First-principles data

Within SevenNet-l3i5 (machine-learned potential), Pb2ZrTiO6 (space group P4/mmm) (started as P4/mmm) is found to have a mean atomic volume of 13.7 Å³ per atom. Within SevenNet-0 (machine-learned potential), LaLu2SbO6 (space group R32) is found to have a mean atomic volume of 14.7 Å³ per atom. RuCuAl4 (space group P4/mmm) (-1.5% biaxial strain in the (110) plane) was studied in DFT (PBE), where its mean atomic volume equals 16.8 Å³ per atom. In the lab, Sr4Bi3 (I-43d) shows a volume of 36.81 Å³/atom (diffraction). Sr4Bi3 (space group I-43d) was studied in PET-OMAD-S (machine-learned potential), where its mean atomic volume equals 36.0 Å³ per atom. Within DFT (PBEsol), ScLuAl2O6 (space group P-3m1) is found to have a mean atomic volume of 10.8 Å³ per atom. In the lab, HgSe (F-43m) at ambient pressure shows a volume of 28.15 Å³/atom (diffraction). zinc-blende mercury(II) selenide (space group F-43m) (at 1 gigapascals) was studied in DFT (PBE), where its mean atomic volume equals 30.1 Å³ per atom. La2NiSiS6 (space group P4/mmm) (at 15 gigapascals) was studied in PET-OMat-S (machine-learned potential), where its mean atomic volume equals 16.9 Å³ per atom. Within DFT (PBE), MgCuPBr (space group P4/mmm) is found to have a mean atomic volume of 18.9 Å³ per atom.